We ran PBEsol on Ge1 Sn5 (F222) and found that its largest Ge–ligand distance in the first coordination shell is 3.114 Å.

We ran MS2 on Ba1 O6 Pb1 Sn2 (I4mm) (remark: doubtful: it includes the strain energy of another functional's geometry) and found that its enthalpy of formation is -1.99 eV/atom.

When Ge4 Pt1 Se2 Te3 (Cm) is calculated with LAK (remark: doubtful: it includes the strain energy of another functional's geometry), the enthalpy of formation is 0.09 eV/atom.

When Ba1 Be3 O4 (P-62c) is calculated with PBE, the elastic stiffness constant C33 is 261.1 GPa, the elastic stiffness constant C44 is 55.20 GPa, the Voigt-Reuss-Hill Poisson ratio ν_VRH is 0.259, the polycrystalline longitudinal sound velocity is 7.373 km s⁻¹, the shear sound speed (polycrystalline) is 4.202 km s⁻¹ and the Debye temperature derived from elastic moduli is 625.1 K.

When Al2 Ga2 P1 Sb3 (Pm) is calculated with MACE-MPA-0+D3(BJ) (machine-learned potential), the mean atomic volume is 26.5 Å3/atom.

We ran PBE on Co1 Fe2 Ni1 (Pmm2) (under +1.2% shear between [001] and [010]) and found that its D(E) averaged from about 0.4 eV below to about 0.4 eV above EF is 1.007 states/eV per atom, its spin polarization near the Fermi level is -38.75 % and its largest local magnetic moment (spin contribution) is 2.550 μ_B.

We ran PBE on KTaO3 (R-3) and found that its mean atomic volume is 15.7 Å3/atom. Experimentally, KTaO3 (Pm-3m) has a volume of 12.69 Å³/atom (298 K, diffraction).

When In1 O4 Sc1 Zn1 (R3m) (under +1.5% shear between [0001] and [11-20]) is calculated with PBEsol, the elastic strain energy is 0.461 meV/atom and the shear stress τ is 0.777 GPa.